Simulation summary

When a MgZn3O4(11-20) slab (#156) (thickness t = 6.6 Å) is calculated with HSE06@PBE, the theoretical band gap is 3.48 eV. In the lab, Mg0.25Zn0.75O (alloy, wurtzite, P63mc) shows a band gap of 3.8 eV (film, 300 K, optical absorption). We ran PBE on NbMo2Al (#40) (remark: doubtful) and found that its mean density of states in a window of roughly ±0.4 eV centred on EF is 0.638 states/eV per atom. When a neutral Te antisite on the Bi site (Te_Bi) in a sheet of BiSbTe3 (supercell of 20 atoms) is calculated with PBE+D3(BJ), the vacuum work function is 4.76 eV. We ran HSE06 on a Cs2NaScF6(110) slab (#225) (thickness t = 12.1 Å) and found that its electron affinity χ is 1.45 eV. We ran PBE+D3 on Pb substituting for Al in InAlP2 (P3m1) (1 in 9) (remark: doubtful: it includes the strain energy of another functional's geometry) and found that its substitution energy is 1.96 eV. When the (001) surface of IrCoSi2 (P21) (18.5 Å film) is calculated with r2SCAN+rVV10 (remark: doubtful: it includes the strain energy of another functional's geometry), the surface energy per unit area is 1.95 J/m². When cubic perovskite CsPbI3 is calculated with PET-MAD-S 1.6 (machine-learned potential), the volume is 51.1 Å3/atom. Experiment gives CsPbI3 (Pnma) a volume of 44.39 Å³/atom (293 K, diffraction). When an alpha-Pt2Si(100) slab (thickness t = 9.8 Å) is calculated with PBE, the vacuum work function is 5.32 eV. In the lab, Pt2Si (I4/mmm) shows a work function of 5.17 eV (photoemission in ultrahigh vacuum). When a Ga3AlP2As2(11-20) slab (#160) (thickness t = 5.9 Å) is calculated with LDA (remark: doubtful: it includes the strain energy of another functional's geometry), the surface energy per unit area is 0.96 J/m². When an atomically thin sheet of FeCl2 (#166) (3 layers thick) is calculated with PBEsol, the magnetic moment per atom is 1.33 μB/atom. We ran rSCAN on an atomically thin sheet of NiSO (#160) (1 monolayer) (remark: doubtful) and found that its electron affinity χ is 5.37 eV. When InGaS2 (#186) is calculated with PBE+D3(BJ), the effective mass of electrons is 0.16 mₑ. We ran r2SCAN0 on In3AsP2 (#9) and found that its theoretical band gap is 1.92 eV. When a PbTe(110) slab (#225) (thickness t = 4.5 Å) is calculated with LDA, the electron affinity χ is 3.87 eV. Experiment gives PbTe (Fm-3m) an electron affinity of 4.6 eV (photoemission). We ran PBE on an AlInGa4P4As2(010) slab (#8) (thickness t = 11.9 Å) (remark: doubtful: it includes the strain energy of another functional's geometry) and found that its surface energy per unit area is 0.73 J/m². When neutral H in an interstitial position (H_i) in CaN2 (#139) (supercell of 24 atoms) is calculated with r2SCAN+D3(BJ), the mean density of states in a window of roughly ±0.4 eV centred on EF is 0.438 states/eV per atom. We ran PBEsol on In at the Si position (In_Si) in HfSiC2 (#160) (1 in every 7 substituted) (remark: doubtful) and found that its total magnetic moment per cell is 0.236 μB and its largest atomic spin magnetic moment is 0.007 μB. When the (010) surface of NbMo (Cmmm) (9.1 Å film) is calculated with LDA, the vacuum work function is 4.74 eV. We ran r2SCAN+rVV10 on a neutral Sn vacancy (V_Sn) in NbSnS4 (#10) (pure-element reservoirs, 24-atom supercell) (remark: doubtful: it includes the strain energy of another functional's geometry) and found that its defect formation enthalpy ΔHf is 1.91 eV. We ran PBEsol on a Ga4PAs3(010) slab (#8) (thickness t = 4.0 Å) and found that its IP is 5.35 eV. We ran SCAN on a neutral Sn vacancy (V_Sn) in SnSi2O6 (#5) (pure-element reservoirs, 36-atom supercell) (remark: doubtful: it includes the strain energy of another functional's geometry) and found that its defect formation enthalpy ΔHf is 11.41 eV. We ran PBEsol0 on P substituting for As in Al2AsSb (P3m1) (1 in 9) and found that its theoretical maximum gap around the Fermi energy is 1.758 eV and its theoretical occupied-unoccupied gap is 1.758 eV. We ran PET-OMAD-S (machine-learned potential) on GaAl3As3Sb (Cm) and found that its Hill-averaged shear modulus GH is 34.14 GPa and its Hill Young's modulus EH is 86.48 GPa. We ran r2SCAN on B at the Si position (B_Si) (site 1 of 5) in CSi5 (#187) (doped with 3.33% boron) and found that its unit-cell parameter a is 3.525 Å, its cell length c is 18.01 Å, its mean dopant–nearest-neighbour distance is 1.692 Å and its relative variation of the volume per atom is -3.130 %.